Computed values

Compound & Space group & Case & Theory & Remark & Result & experiment \\
\hline
As2In4PSb & R3m & biaxial ε_∥ = -2.25%, (0001) plane & GFN1-xTB (tight binding) & - & energy relative to the unstrained cell 7.489 meV/atom; mean in-plane stress, positive in tension -1.848 GPa & - \\
H6NaTlZn2 & P4/mmm & under 5 GPa pressure & DFT (PBEsol) & - & lattice constant a 3.591 Å; lattice constant c 7.539 Å; density 6.222 g/cm³; mean distance to the nearest neighbour 1.950 Å & - \\
MoN3NbTi & Amm2 & - & optB88-vdW & - & volume 10.3 Å³ per atom & - \\
ZrBeSi & P63/mmc & +1.5% biaxial strain in the (10-10) plane, other dimensions held & DFT (PBEsol) & - & energy relative to the unstrained cell 6.632 meV/atom; mean in-plane stress, positive in tension 4.925 GPa & - \\
NSiTi2 & R-3m & biaxial ε_∥ = +2.25%, (11-20) plane & DFT-LDA & - & density of states within about 0.2 eV of the Fermi level 0.649 states/eV per atom; mean Fermi velocity 3.966 10⁵ m/s & - \\
Ni3O12Sn4Sr & Im-3 & - & r2SCAN meta-GGA & - & net moment 0.30 μB per atom & - \\
BaIrO4Sr & I4mm & - & r2SCAN meta-GGA & - & density of states within about 0.2 eV of the Fermi level 0.515 states/eV per atom & - \\
AlO3Y & Imma & biaxial ε_∥ = -1%, (001) plane & DFT-LDA & - & calculated band gap 4.22 eV & - \\
Eu5MgSb3 & P6_3/mcm & - & PBE+U & - & energy of formation -0.82 eV per atom & - \\
TiSiC2 & P3m1 & +1.5% biaxial strain in the (0001) plane & DFT (PBEsol) & - & mean electron mass 0.86 electron masses & - \\
BrCsI2Sn perovskite & P4/mmm & +1.5% (001) biaxial strain, out-of-plane dimension fixed & PET-OMAD-S (machine-learned potential) & - & energy relative to the unstrained cell 2.665 meV/atom; mean in-plane stress, positive in tension 0.628 GPa & - \\
AlBi2Ga & P3m1 & - & PET-OMat-S (machine-learned potential) & - & energy of formation 0.08 eV per atom & - \\
Ag5CuSn2 & Pm & +1% uniaxial strain along [010] & r2SCAN meta-GGA & - & volume 18.1 Å³ per atom & - \\
Hf2NbO8Ti & Cmmm & biaxial ε_∥ = +2.4%, (001) plane & MACE-MPA-0 (machine-learned potential) & - & volume 12.6 Å³ per atom & - \\
AgIn2 & R3m & +0.75% [11-20] uniaxial strain & DFT (PBE) & doubtful: the cells may differ in a second way, such as a distortion that only some of them made, so their differences needn't come from the stated change & volume 23.9 Å³ per atom & unstrained AgIn2 (I4/mcm): volume 22.17 Å³/atom (diffraction) \\
Ga3Y & Pm-3m & - & r2SCAN meta-GGA & without LO-TO splitting & top optical phonon 211 cm⁻¹ & - \\